According to DFT-HSE06, SiC [P3m1] (remark: doubtful: it includes the strain energy of another functional's geometry) has a total-energy difference E − E_P63mc of 0.85 meV per atom.

According to MS-B86bl, Li8Cu [C2/m] has a density of states within about 0.2 eV of the Fermi energy of 0.415 states/eV per atom.

At the HSEsol level, InGaAsSb [Pmmn] (in the unit cell of InAlAsSb) shows a calculated bandgap of 0.0 eV.

At the rev-vdW-DF2 level, InAlCl6 [C2] shows a k (193 nm) of 0.402.

At the r2SCAN+D3(BJ) level, TaPt3S3Se5 [P3m1] shows a formation enthalpy of -0.6 eV/atom.

According to DFT-r2SCAN, Y2Ru3Li [R-3m] has a calculated bandgap of 0.0 eV.

According to r2SCAN+rVV10, SbOBr [P4/nmm] (biaxially strained by +4.5% in the (001) plane) (remark: doubtful) has a hole eff. mass (directional harmonic avg.) of 0.860 m_0.

At the DFT-r2SCAN level, V5B6 [Cmmm] (biaxially strained by +1.2% in the (001) plane) shows a density of states within about 0.4 eV of the Fermi energy of 0.364 states/eV per atom, an E_strain of 5.149 meV per atom and an average in-plane stress (tensile positive) of 7.843 GPa.

According to DFT-r2SCAN, YRu3AlSn [P6/mmm] has a calculated density of 8.240 g/cm³, an average nearest-neighbor distance of 2.638 Å, a unit-cell edge length a of 5.609 Å and a lattice parameter c of 7.957 Å.

At the HSE12+SOC level, Au5Zn4Al [P4/mmm] shows a density of states within about 0.2 eV of the Fermi energy of 0.207 states/eV per atom.

According to DFT (LDA), SbS [P-3m1] has a mean atomic volume of 24 Å³ per atom.

At the MACE-MPA-0 (machine-learned potential) level, YO2 [I41/amd] shows a mean atomic volume of 19 Å³ per atom. When YO2 (P21/c) is measured, the volume is 17.16 Å³/atom (diffraction).